[r²SCAN] Li2Pd3Au7 in Fmmm, orthorhombic: volume = 16 Å³/atom
[r²SCAN] HoCoSn in Pnma: volume = 21 Å³/atom
[r²SCAN] RbSeO2F in Pnma, orthorhombic: volume = 19 Å³/atom
[r²SCAN] YAgBi2 in P4/nmm: volume = 26 Å³/atom
[r2SCAN+rVV10] Ga2Te5 in C2/m, monoclinic: volume = 32 Å³/atom
[r2SCAN+rVV10] Zn3(PO4)2 in C2/c, monoclinic: volume = 12 Å³/atom; vs lab value: volume 12.80 Å³/atom (diffraction)
[r²SCAN] ScMo2O6 in P2_1/c, monoclinic: volume = 11 Å³/atom
[r²SCAN] half-Heusler MgCuSb in F-43m, cubic: volume = 20 Å³/atom; vs lab value: volume 19.55 Å³/atom (diffraction)
[HSE] TmNbO4 in C2/c: volume = 12 Å³/atom
[GGA-PBEsol] SnTaS2 in P6_3/mmc, hexagonal: volume = 20 Å³/atom; vs lab value: volume 20.49 Å³/atom (diffraction)
[HSE] wurtzite MgTe in P63mc: volume = 34 Å³/atom; vs lab value: volume 32.42 Å³/atom (diffraction)
[r2SCAN+rVV10] Zr3SnO8 in I-42m, tetragonal: volume = 11 Å³/atom